Calculated properties

When Pb4SnSe3Te2 (Cm, monoclinic) is calculated with DFT-HSE06, the computed band gap is 0.78 eV.
When GaAl3N4 (Cm, monoclinic) (+1.2% biaxial strain in the (001) plane) is calculated with DFT-PBEsol, the computed band gap is 3.29 eV. As measured, Al0.75Ga0.25N (alloy, wurtzite, P63mc) has a band gap of 5.25 eV (film, 300 K, deep-UV photoluminescence).
We ran DFT-PBEsol on ScAgS2 (R3m, rhombohedral) (+4.5% shear strain between [0001] and [11-20]) and found that its computed band gap is 0.94 eV.
When Ag4Bi (Ccce, orthorhombic) (at 1.5 GPa) is calculated with r2SCAN+rVV10, the computed band gap is 0.00 eV.